DFT (PBE) gives Pt₂Ni₂Cd₃Sn₃ in No. 6 a near-Fermi-level density of states (DOS, window half-width ≈ 0.4 eV) of 0.349 states/eV per atom.
PET-OMat-S (machine-learned potential) predicts that NiCdSn₂ in No. 164 has a K0 of 64 GPa.
WC predicts that the (010) surface of Fe3Ni in Cmmm (3.9 Å film) has a near-Fermi-level density of states (DOS, window half-width ≈ 0.2 eV) of 1.215 states/eV per atom, a spin polarisation near the Fermi level of -64.11 % and a largest single-site spin moment (m_max) of 2.744 μB.
PBE0@PBE predicts that a (010) slab of In₃Al₂GaP₃As₃ in No. 8 (6.1-Å-thick slab) has a calculated minimum direct energy gap of 1.964 eV.
DFT (PBE) predicts that a slab model of the (110) surface of V₂CB (roughly 8 Å in thickness, a {100} face of the cubic parent, outermost vanadium substituted with chromium) has a near-Fermi-level density of states (DOS, window half-width ≈ 0.2 eV) of 0.703 states/eV per atom and a spin polarisation near the Fermi level of 3.35 %.
PBE+U predicts that a substitutional F impurity at the O site (site 2 of 4) in PbCaTi₂O₆ in No. 25 (16.7% F substitution) (remark: doubtful: the cell isn't fully relaxed) has a net spin magnetic moment per cell of 1 μB and a largest single-site spin moment (m_max) of 0.638 μB.
PET-OMAD-S (machine-learned potential) predicts that CuBr₂ in No. 12 (remark: doubtful: it includes the strain energy of another functional's geometry) has an E_f of -0.41 eV/atom. As measured, CuBr2 (C2/m) has a formation enthalpy of -141.8 kJ/mol, or -0.4899 eV/atom (298.15 K).
DFT (PBE) gives B₂PN in No. 115 an average volume per atom of 8.8 Å^3/atom.
PBE+D3(BJ) predicts that a freestanding sheet of MoTe₂ in No. 11 (2 monolayers) has a cleavage energy Ecl of 0.62 J/m^2.
DFT (PBE) gives ordered LuTa₀.₅Nb₀.₅O₄ in No. 3 an E_f of -3.19 eV/atom.
DFT (PBE) gives Hf₂NbN₃ in No. 164 an average volume per atom of 11.4 Å^3/atom.
DFT (PBEsol) predicts that a (010) slab of ordered TaAs₀.₅P₀.₅ in No. 44 (8.6-Å-thick slab) has an E_vac − EF of 4.77 eV.
DFT (PBEsol) predicts that a (112̄0) slab of Ti₂CN in No. 166 (9.0-Å-thick slab) has an E_vac − EF of 3.72 eV.
DFT (PBEsol) gives P substituting for O (site 1 of 3) in MgSc2GeO6 in P21/c (1 in 24) a net spin magnetic moment per cell of 1 μB and a largest single-site spin moment (m_max) of 0.304 μB.
BLYP gives chalcopyrite ZnGeAs₂ an average volume per atom of 25.5 Å^3/atom. Measurements on it find a volume of 22.40 Å³/atom (diffraction).
DFT (PBE) gives a freestanding sheet of Sc₃BiSb₄Se₄Te₈ an E_f of -0.63 eV/atom.